First-principles data

With GGA-PBEsol, we obtain for O8 Si3 Ti1 in P-6m2, hexagonal (P-6m2 site ordering, fraction of unlike pairs = 30%) an average volume per atom of 18.7 A^3/atom.
Calculations on Au1 O2 P1 in R-3m, rhombohedral with MACE-MPA-0 (machine-learned potential) yield an average volume per atom of 13.4 A^3/atom.
With AM05, we obtain for In5Ga3Se8 in C2 an average volume per atom of 26.6 A^3/atom.
Calculations on Co3 Fe2 Ni6 Pt1 in Pm, monoclinic ((010)-plane biaxial strain: +2%) with GGA-PBEsol yield an average volume per atom of 11.1 A^3/atom.
Calculations on Ge1 O4 Si1 in Imm2, orthorhombic with GGA-PBEsol yield an average volume per atom of 19.0 A^3/atom.
With PBE+D3(BJ), we obtain for Mo2 Nb1 Re1 S8 in P-6m2, hexagonal an average volume per atom of 17.5 A^3/atom.
With GGA-PBEsol, we obtain for C3 W2 Zr1 in P-3m1, trigonal an average volume per atom of 10.9 A^3/atom.
Calculations on S5 Se3 Ta2 W2 in Cm, monoclinic ((100)-plane biaxial strain: +4.5%) with optB88-vdW yield an average volume per atom of 21.9 A^3/atom.
Calculations on B2 MgAu in Pm-3m, cubic with r²SCAN yield an average volume per atom of 17.6 A^3/atom. In experiments on it, the volume is 17.31 Å³/atom (diffraction).
With GGA-PBE, we obtain for Hg5 Se2 Te3 in Cm, monoclinic an average volume per atom of 34.3 A^3/atom.
Calculations on Ag3 Pd1 in I4/mmm, tetragonal (+3% uniaxial deformation along [001]) with GGA-PBE yield an average volume per atom of 17.2 A^3/atom.
Calculations on PbZr3C2Ge2 in Cmm2 with GGA-PBE yield an average volume per atom of 22.6 A^3/atom.
Calculations on Al4 As3 P1 in Amm2, orthorhombic with GGA-PBEsol yield an average volume per atom of 22.3 A^3/atom.
With PET-OMat-S (machine-learned potential), we obtain for Ir1 Ni2 Pd1 Si4 in Pm, monoclinic ((010)-plane biaxial strain: +2%) an average volume per atom of 13.7 A^3/atom.
With PET-OMat-S (machine-learned potential), we obtain for Pb2 Se1 Te1 in P3m1, trigonal an average volume per atom of 40.9 A^3/atom.
With LDA, we obtain for Hf1 O4 Sn1 in Cmmm, orthorhombic an average volume per atom of 12.2 A^3/atom.
With MACE-MPA-0 (machine-learned potential), we obtain for lanthanum scandate (LaScO$_{3}$) in P3m1, trigonal (pressurized to 6 GPa) an average volume per atom of 13.5 A^3/atom. As measured, LaScO3 (Pnma) at ambient pressure has a volume of 13.31 Å³/atom (diffraction).
With PBE+D3(BJ), we obtain for S8 Sn3 V1 in P2/m, monoclinic an average volume per atom of 21.1 A^3/atom.
Calculations on As2 Ga1 In3 P2 in Pmm2, orthorhombic with r²SCAN yield an average volume per atom of 25.6 A^3/atom.
With GGA-PBE, we obtain for F4 Na3 Rb1 in Cmmm, orthorhombic an average volume per atom of 15.8 A^3/atom.
Calculations on Ba2 O6 Sn1 Ti1 in P4/mmm, tetragonal with PET-MAD-S 1.6 (machine-learned potential) yield an average volume per atom of 13.5 A^3/atom.
With GGA-PBE, we obtain for NaFe3AlSi in Immm an average volume per atom of 14.7 A^3/atom.
Calculations on Cu1 Zr1 in Cm, monoclinic ((001)-plane biaxial strain: -1%) with GGA-PBEsol yield an average volume per atom of 16.8 A^3/atom.
Calculations on Ca1 In1 P2 Rb1 in P-4m2, tetragonal ((001)-plane biaxial strain: +2.4%) with MACE-MPA-0 (machine-learned potential) yield an average volume per atom of 35.5 A^3/atom.
Calculations on O8 Si3 Sn1 in P2/m, monoclinic with r²SCAN yield an average volume per atom of 8.8 A^3/atom.
With r²SCAN, we obtain for B1 Ba3 O7 P1 in P6$_{3}$mc, hexagonal (-1.5% uniaxial deformation along [0001]) an average volume per atom of 16.0 A^3/atom.
Calculations on Ag5 As1 in R32, rhombohedral ((0001)-plane biaxial strain: -0.8%) with PET-OMAD-S (machine-learned potential) yield an average volume per atom of 16.8 A^3/atom.
With GGA-PBE, we obtain for rhombohedral silver bismuth selenide an average volume per atom of 25.2 A^3/atom. As measured, it has a volume of 24.77 Å³/atom (diffraction).
Calculations on Sc3AlN4 in P-43m with SevenNet-0+D3(BJ) (machine-learned potential) yield an average volume per atom of 13.3 A^3/atom.
With PET-OMat-S+D3(BJ) (machine-learned potential), we obtain for Ba1 N2 Na4 in I4$_{1}$/amd, tetragonal (pressurized to 2 GPa) an average volume per atom of 20.4 A^3/atom.
Calculations on AlGaNAs in Cm with r²SCAN yield an average volume per atom of 16.4 A^3/atom.
Calculations on Cd1 Mg1 S4 Zn2 in Amm2, orthorhombic with PET-OMat-S (machine-learned potential) yield an average volume per atom of 22.3 A^3/atom.